crystal & symmetry & system & method & remark & result & lab value \\
\hline
TaP & No. 187 & - & DFT (PBE) & - & formation energy -1.0 eV per atom & - \\
Ca$_2$ZnP$_2$ & No. 139 & - & PBEsol+D3(BJ) & - & lowest optical phonon at the zone centre (negative if imaginary) 60.20 cm⁻¹ & - \\
Al$_4$Sb$_3$As & No. 215 & - & PET-OMAD-S (machine-learned potential) & - & formation energy -0.2 eV per atom & - \\
CaPd2P2 & I4/mmm & - & PET-OMat-S (machine-learned potential) & - & volume 17 Å³ per atom & - \\
AlN & - & at 10 GPa & rSCAN & - & calculated smallest direct gap 5.298 eV & AlN (2H, P63mc) at ambient pressure: band gap = 6.2 eV (direct) \\
YB$_2$ & No. 191 & on the lattice of ScB2 & DFT (PBE) & - & density of states within about 0.2 eV of the Fermi level 0.394 states/eV per atom; mean Fermi velocity 5.266 10⁵ m/s & - \\
CuAl3 & Pm-3m & - & DFT-LDA & - & volume 14 Å³ per atom & - \\
WC-type NbN & No. 187 & at 3 GPa & r2SCAN meta-GGA & - & density of states within about 0.2 eV of the Fermi level 0.085 states/eV per atom & - \\
GaBNP & P3m1 & +1.2% biaxial strain in the (0001) plane & AM05 & - & hole mass (harmonic mean over directions) 0.392 m_e; energy relative to the unstrained cell 4.149 meV/atom; mean in-plane stress, positive in tension 4.764 GPa & - \\
Mg$_3$P$_2$ & No. 164 & - & DFT (PBEsol) & - & volume 19 Å³ per atom & Mg3P2 (Pn-3m): volume = 20.75 Å³/atom (diffraction) \\
A15 V$_3$Si & - & - & DFT (PBEsol) & - & lowest optical phonon at the zone centre (negative if imaginary) 95.67 cm⁻¹ & - \\
Ga2AlN3 & I-4m2 & on the lattice of In2AlN3 & DFT (PBEsol) & - & calculated smallest direct gap 1.038 eV & Ga2AlN3 (alloy, P63mc): band gap = 4.09 eV (film, photoluminescence peak) \\
hexagonal La$_2$O$_3$ & - & -2.4% uniaxial strain along [0001] & WC & doubtful & hole mass (harmonic mean over directions) 1.711 m_e & - \\
YCu2In & Fm-3m & on the lattice of YAg2In & PET-OMAD-S (machine-learned potential) & - & lowest optical phonon at the zone centre (negative if imaginary) 68.36 cm⁻¹ & - \\
rocksalt HfN & No. 225 & at 3 GPa & r2SCAN meta-GGA & - & density of states within about 0.2 eV of the Fermi level 0.291 states/eV per atom; mean Fermi velocity 11.38 10⁵ m/s & - \\
rocksalt TaC & No. 225 & at 8 GPa & DFT (PBEsol) & - & bulk modulus 381 GPa & TaC (Fm-3m) at ambient pressure: bulk modulus = 330 GPa \\
rock-salt SrO & Fm-3m & -2% biaxial strain in the (001) plane & HSE06@PBE & - & calculated smallest direct gap 4.960 eV & unstrained SrO (NaCl type, Fm-3m): smallest direct gap = 5.79 eV (single crystal, 2 K, direct gap at X point) \\
alpha-CsCl & No. 221 & - & HSE06 hybrid DFT & - & calculated smallest direct gap 6.585 eV & band gap = 8.2 eV \\
NaCl & - & - & r2SCAN meta-GGA & without LO-TO splitting & highest zone-center phonon frequency 182 cm⁻¹ & NaCl (Fm-3m): highest zone-centre phonon = 164 cm⁻¹ (film, far-infrared transmission) \\
alpha-NiS & P63/mmc & - & DFT (PBEsol) & - & elastic constant C13 116.9 GPa; elastic constant C33 245.1 GPa; elastic constant C44 10.42 GPa; Drude plasma energy (mean over directions) 4.645 eV; Drude plasma energy (in the basal plane) 4.013 eV; Drude plasma energy (along c) 5.704 eV & - \\
In$_2$AlPSb$_2$ & No. 119 & - & DFT (PBEsol) & - & density 4.969 g/cm³; mean distance to the nearest neighbour 2.628 Å; lattice constant a 4.371 Å; lattice constant c 18.58 Å; mean distance from the In site to its 4 nearest neighbours 2.690 Å & - \\
Al$_3$NP$_2$ & No. 44 & - & PET-OMat-S (machine-learned potential) & - & bulk modulus 101 GPa & - \\
TiVRu2 & Fm-3m & - & DFT (PBEsol) & - & shear modulus (Hill average) 106.2 GPa; Young's modulus (Hill average) 279.7 GPa; highest zone-centre vibration of the computed cell 246.9 cm⁻¹; energy of mixing from VRu and TiRu in the Pm-3m structure 14.87 meV/atom; Poisson's ratio (Hill average) 0.317; longitudinal speed of sound in a polycrystal 6.561 km/s & - \\
Ru3Ag & P4/mmm & - & DFT (PBE) & without LO-TO splitting & highest zone-center phonon frequency 196 cm⁻¹ & - \\